Computed values

At the PBE+D3(BJ) level, MoTaP2Cl2 (P-6m2) (at p = 1 GPa) shows an average volume per atom of 17 Å³ per atom.
At the PBEsol level, Y6ScAlN8 (R-3m) shows an average volume per atom of 13 Å³ per atom.
According to r2SCAN, MoW2TaN4 (Amm2) has an average volume per atom of 10 Å³ per atom.
When ZnGeN2 (Pna21) is measured, the volume is 11.40 Å³/atom (diffraction). According to vdW-DF-cx, β-NaFeO2-type ZnGeN2 has an average volume per atom of 12 Å³ per atom.
At the PBE level, Ge3Si (R-3m) (+1% biaxial strain parallel to (0001)) shows an average volume per atom of 23 Å³ per atom.
Experiment gives TiPbO3 (P4mm) a volume of 12.63 Å³/atom (diffraction). At the MS2 level, cubic TiPbO3 (relaxed from Pmmm) shows an average volume per atom of 12 Å³ per atom.
At the GFN1-xTB (tight binding) level, TiSSe (P-3m1) (remark: doubtful: it relaxed to a cell whose proportions differ from the given one's by over 8%) shows an average volume per atom of 18 Å³ per atom.
At the PBEsol level, PdHfTe2S2 (P2/m) shows an average volume per atom of 22 Å³ per atom.
According to GFN1-xTB (tight binding), Al3P2As (P3m1) (-2.4% uniaxial strain along [0001]) has an average volume per atom of 21 Å³ per atom.
Experiment gives PtSb2 (Pa-3) a volume of 22.28 Å³/atom (diffraction). At the PBE level, PtSb2 (P-3m1) (remark: doubtful) shows an average volume per atom of 24 Å³ per atom.
Experimentally, Sn2V (Fddd) has a volume of 20.24 Å³/atom (diffraction). According to MACE-MPA-0 (machine-learned potential), Sn2V (P6222) has an average volume per atom of 20 Å³ per atom.
According to PET-OMAD-S (machine-learned potential), TlY2P3 (P-6m2) has an average volume per atom of 23 Å³ per atom.